Simulation summary

Calculations on tetragonal ordered Ta₂.₅Nb₀.₅Sb (P4̄m2, tetragonal) ((001)-plane biaxial strain: +2%) with r²SCAN yield a strain normal to the (001) plane of -1.063 %. With revPBE, we obtain for tetragonal ordered Zr₀.₅Ti₀.₅S₂ (P4/nbm, tetragonal) (P4/nbm symmetry prior to optimization) (remark: doubtful: it includes the strain energy of another functional's geometry) a formation energy of -1.1 eV/atom. Calculations on CsCl-type RuSi (Pm3̄m, cubic) with LDA (remark: doubtful) yield a density of states within about 0.2 eV of the Fermi level of 0.133 states/eV per atom. With HSE, we obtain for LaAgOS (P3m1) a calculated band gap of 0.8 eV. Calculations on MnLi2Sn (Fm-3m) with GGA-PBE (remark: without LO-TO splitting) yield a highest zone-center phonon frequency of 367 cm-1. With LDA, we obtain for a two-dimensional structure of BiSb₃Te₆ an electron affinity of 4.7 eV. With GW (G0W0@PBE), we obtain for orthorhombic SrZrO₃ (Amm2, orthorhombic) a calculated band gap of 5.0 eV. With r²SCAN, we obtain for monoclinic ordered K₀.₅Na₃.₅CoO₃ (C2/m, monoclinic) a largest spin moment on one atom of 2.510 μB. Measurements on unstrained PtS2 (P-3m1) find a volume of 18.26 Å³/atom (diffraction). With PET-MAD-S 1.6+D3(BJ) (machine-learned potential), we obtain for trigonal PtS₂ (P3̄m1, trigonal) ((0001)-plane biaxial strain: +1.6%) (remark: doubtful: it relaxed to a cell whose proportions differ from the given one's by over 8%) a volume of 19 Å³/atom. With PET-OMAD-S (machine-learned potential), we obtain for rhombohedral ScAlIn₂O₆ (R3, rhombohedral) (uniaxial strain ∥ [0001]: -4.5%) an energy relative to the unstrained cell of 13.00 meV/atom and a uniaxial stress, positive in tension of -8.143 GPa. Calculations on Cd2Zn6S5Se3 (P3m1) (+1.5% biaxial strain in the (11-20) plane, other dimensions held) with Stillinger-Weber (force field) yield an energy relative to the unstrained cell of 5.320 meV/atom and a mean in-plane stress, positive in tension of 2.453 GPa. Experiment gives SiC (24-layer polytype, R3m) a volume of 10.37 Å³/atom (diffraction). With non-SCC DFTB (tight binding), we obtain for 4H-SiC a volume of 11 Å³/atom.